1. tetragonal RhIr2Al3 (P4/mmm, #123): HSE06 calculated electronic band gap 0.0 eV
2. TaRuAs (F-43m), -1.5% biaxial strain in the (111) plane: SCAN calculated electronic band gap 0.7 eV
3. tetragonal KBaSeI (P4/mmm, #123): M06-2X calculated electronic band gap 5.1 eV
4. Ga3Al2P4Sb (R3m): LC-ωPBE calculated electronic band gap 4.8 eV
5. monoclinic Na2NiZnO4 (P2/m, #10), uniaxial strain ε = +1.2% along [100]: r²SCAN calculated electronic band gap 0.0 eV
6. monoclinic Ga3AlP2As2 (Cm, #8): evGW0@r²SCAN calculated electronic band gap 2.2 eV
7. orthorhombic CsAlTe2 (Ama2, #40): PBEsol calculated electronic band gap 2.0 eV
8. monoclinic AgHfNbO5 (C2/c, #15): HSE06 calculated electronic band gap 3.9 eV
9. tetragonal iron(II) sulfide (P4/nmm, #129), uniaxial strain ε = -1% along [100]: r²SCAN calculated electronic band gap 0.0 eV; vs experiment: FeS (P-62c): band gap 0.1 eV (p-type)
10. tetragonal Ca3BeN2O (P4/mmm, #123): HSE06 calculated electronic band gap 2.3 eV
11. tetragonal BaIrRhP2 (I-4m2, #119): LAK calculated electronic band gap 0.0 eV
12. rhombohedral ScZn3InO6 (R3m, #160), at p = 4 GPa: evGW0@r²SCAN calculated electronic band gap 3.4 eV
13. monoclinic Li2Tl2STe3 (C2, #5), -1% biaxial strain parallel to (001): SCAN calculated electronic band gap 0.9 eV
14. tetragonal HfZrGa (P4/nmm, #129): r²SCAN calculated electronic band gap 0.0 eV
15. orthorhombic tin selenide (Fmm2, #42), at p = 3 GPa: HSE06 calculated electronic band gap 0.0 eV; vs experiment: SnSe (Pnma) at ambient pressure: band gap 0.88 eV (polycrystal, 95% dense, UV-Vis-NIR reflectance)
16. monoclinic InTaSe4 (P2/c, #13), +2% strain along [100], no Poisson relaxation: r²SCAN calculated electronic band gap 0.0 eV